First-principles data

Compound	Space group	System	Functional	Remark	Result	experimental value
Ag2S2SeSn	Imm2	-	r²SCAN+rVV10	-	volume 25.1 Å³/atom	-
Sr2YbNbO6	P21/c	-	r²SCAN+rVV10	the magnetic order is undecided	largest atomic magnetic moment 0.94 Bohr magnetons; net magnetization 0.09 T; energy by which FM order is favored over the best competing order 0.0 meV per magnetic atom	-
half-Heusler BiNiPr	-	-	r²SCAN	4f moments left out	net spin moment 0.00 μB per atom	-
BaLi4Mg2	I4/mmm	-	r²SCAN+rVV10	-	Wulff shape elongation 1.04; flatness of the Wulff construction 1; dominant facet family's share of the equilibrium crystal shape (ECS) area 22 %; mean specific surface energy of the Wulff polyhedron 0.55 J/m2; E_f of a 5 nm nanoparticle 0.088 eV/atom; ECS sphericity 0.98	-
Sc2NiSi3	P6/mmm	(20-21) surface, no spin	r²SCAN	-	work function φ 4.10 eV	-
CuGdS2	P21/c	-	r²SCAN	-	volume 18.9 Å³/atom	volume = 18.79 Å³/atom (diffraction)
AsSb3Te3	R3m	-	r²SCAN+rVV10	-	incompressibility 40 GPa	-
Ag16Cu8P7ReSe32	P1	-	r²SCAN	-	net spin moment 0.00 μB per atom	-
Bi2PbTe4	R-3m	-	HSE06+D3	-	calculated smallest direct band-gap energy Eg,dir 0.77 eV; calculated band gap in the presence of spin-orbit coupling 0.18 eV; ρ 8.29 g/cm^3; decomposition energy (negative if stable) 2 meV/atom	band gap = 0.23 eV (an indirect gap, at 17 K, by angle-resolved photoemission, on a single crystal), density = 7.92 g/cm³ (trigonal)
La11ScGa20O48	F222	-	HSE06	-	calculated VBM–CBM gap 4.83 eV	-
O9Ra3Y4	R-3	-	r²SCAN+rVV10	-	net spin moment 0.00 μB per atom	-
HgSSn	P21/m	-	HSE06	-	calculated VBM–CBM gap 0.00 eV	-